DFT results

According to PBEsol, TaNbCN (Cm, #8) ([010] axis strained uniaxially by -1.2%) has a lattice constant a of 15.70 Å, a lattice constant b of 2.983 Å, a lattice constant c of 5.442 Å, a density of 11.73 g/cm³, a mean distance to the nearest neighbour of 2.188 Å and a shortest distance from C to its first shell of neighbours of 2.173 Å.
At the PBEsol level, Mg5Co9P7 (P-6, #174) shows a lattice constant a of 9.090 Å, a lattice constant c of 3.571 Å, a density of 5.645 g/cm³ and a mean distance to the nearest neighbour of 2.275 Å.
According to PBE+D3(BJ), GaSBr (Pmmn, #59) ([010] axis strained uniaxially by -1.2%) has a lattice constant a of 3.548 Å, a lattice constant b of 4.992 Å, a lattice constant c of 7.740 Å, a density of 4.401 g/cm³, a mean distance to the nearest neighbour of 2.461 Å and a shortest distance from S to its first shell of neighbours of 2.414 Å.
At the PBE level, BaTaO3 (Pm-3m, #221) shows a lattice constant a of 4.120 Å, a density of 8.697 g/cm³, a mean distance to the nearest neighbour of 2.231 Å, a shortest distance from Ba to its first shell of neighbours of 2.913 Å and a longest distance from Ba to its first shell of neighbours of 2.913 Å.
According to PBE, TlGaSe2 (I222, #23) ([010] axis strained uniaxially by +3%) has a lattice constant a of 6.773 Å, a lattice constant b of 8.152 Å, a lattice constant c of 8.086 Å, a density of 6.427 g/cm³, a mean distance to the nearest neighbour of 2.725 Å and a shortest distance from Ga to its first shell of neighbours of 2.469 Å. As measured, unstrained TlGaSe2 (C2/c) has a density of 6.4 g/cm³.
At the PBE level, D022-TiGa3 shows a lattice constant a of 3.803 Å, a lattice constant c of 8.813 Å, a density of 6.699 g/cm³, a mean distance to the nearest neighbour of 2.689 Å, a shortest distance from Ti to its first shell of neighbours of 2.689 Å and a longest distance from Ti to its first shell of neighbours of 2.910 Å. Experiment gives it a = 3.795, c = 8.748 Å (diffraction).
According to PBE, Cs2PdI2F4 (C2/m, #12) ([010] axis strained uniaxially by -0.5%) (remark: doubtful: the cell may not be fully relaxed) has a lattice constant a of 10.88 Å, a lattice constant c of 8.844 Å, a density of 4.051 g/cm³, a mean distance to the nearest neighbour of 2.412 Å, a shortest distance from Pd to its first shell of neighbours of 1.983 Å and a longest distance from Pd to its first shell of neighbours of 1.983 Å.
At the PBEsol level, CaCr4S8 (R-3m, #166) (magnetic ordering: ferromagnetic) shows a lattice constant a of 6.748 Å, a lattice constant c of 19.55 Å, a density of 3.260 g/cm³ and a mean distance to the nearest neighbour of 2.371 Å.